DFT results

crystal; space group; functional; volume per atom [A^3/atom]; measured
nickel gallium arsenide Ni2GaAs; Pmc2_1; PBE; 13.8; -
alpha-PbO2-type germanium dioxide; -; SevenNet-0 (machine-learned potential); 9.5; GeO2 (P42/mnm): volume = 9.20 Å³/atom (diffraction)
gallium aluminum oxide GaAlO3; R3c; SevenNet-l3i5 (machine-learned potential); 9.4; -
CdHgTe2; P-4m2; MACE-MPA-0 (machine-learned potential); 36.9; -